DFT results

At the DFT-PBE level, C15 Co₂Sc shows a mass density of 6.60 g/cm^3, a decomposition energy ΔEd (compound minus competing phases) of -66 meV per atom, a cohesive energy of 5.08 eV per atom and a total DOS at the Fermi energy of 0.97 per eV per atom.
At the DFT-HSE06 level, HgIBr (mercuric bromoiodide) in No. 8 shows a computed minimum direct band gap of 3.09 eV. When HgIBr (alloy, Cmc21) is measured, the band gap is 2.7 eV (approximate absorption edge from UV-vis diffuse reflectance).
According to DFT-r2SCAN, LiTc in No. 187 has a V/N of 14.1 Å³/atom.
At the r2SCAN+U level, LiVO(AsO₄) (lithium vanadyl arsenate) in No. 67 shows a computed bandgap of 1.69 eV.
At the r2SCAN+U level, Fe₃Mg₃O₈ in No. 166 shows a V/N of 10.4 Å³/atom.
According to DFT-HSE06, Cs2PtI4Cl2 in I4/mmm has a computed minimum direct band gap of 1.37 eV.
According to r2SCAN+U, CrHfKO₄ in No. 6 has a V/N of 14.9 Å³/atom.
According to r2SCAN+rVV10, Cl₅NRb₂Tc in No. 62 has a maximum local magnetic moment of 0.42 μB, a magnetisation μ0M of 0.00 T and a min(E_non-FM) − EFM of -3 meV per magnetic atom.
At the DFT-r2SCAN level, Hf2InN in P63/mmc shows a mass density of 12.05 g/cm^3, a decomposition energy ΔEd (compound minus competing phases) of -27 meV per atom, a cohesive energy of 6.11 eV per atom and a total DOS at the Fermi energy of 0.36 per eV per atom.
According to DFT-PBE, CsSmCdSe3 in Cmcm (remark: 4f levels left out) has a computed bandgap of 2.02 eV. Experimentally, CsSmCdSe3 (Cmcm) has a band gap of 2.47 eV (single crystal, (010) face).
At the DFT-PBE level, Ce₂NSn₂Ti₂ in No. 139 shows a magnetization M of 0.39 μB per atom.
At the DFT-HSE06 level, BaThS6 in Pm-3 shows a computed minimum direct band gap of 1.87 eV.